Calculations on KLi$_{2}$AgP$_{2}$O$_{7}$ (C222$_{1}$) with DD-RSH-CAM yield a theoretical fundamental gap at the DD-RSH-CAM level of 7.90 eV.

Calculations on titanite-type CaSi$_{2}$O$_{5}$ (C2/c) with DD-RSH-CAM yield a theoretical fundamental gap at the DD-RSH-CAM level of 9.04 eV.

Calculations on TlGaF$_{6}$ (R$\bar{3}$) with DD-RSH-CAM yield a theoretical fundamental gap at the DD-RSH-CAM level of 8.32 eV.

Calculations on Cs$_{2}$SnF$_{4}$ (Fmm2) with DD-RSH-CAM yield a theoretical fundamental gap at the DD-RSH-CAM level of 6.51 eV.

With DD-RSH-CAM, we obtain for Zn$_{3}$TeS$_{2}$ (Cc) a theoretical fundamental gap at the DD-RSH-CAM level of 3.01 eV.

With DD-RSH-CAM, we obtain for Ba$_{2}$MgB$_{6}$O$_{12}$ (R$\bar{3}$) a theoretical fundamental gap at the DD-RSH-CAM level of 9.47 eV. In the lab, it shows an optical gap of 6.97 eV (single crystal, UV transmission cut-off).

With DD-RSH-CAM, we obtain for HgZn$_{11}$Ga$_{4}$S$_{16}$Cl$_{4}$ (P$\bar{4}$) a theoretical fundamental gap at the DD-RSH-CAM level of 3.45 eV.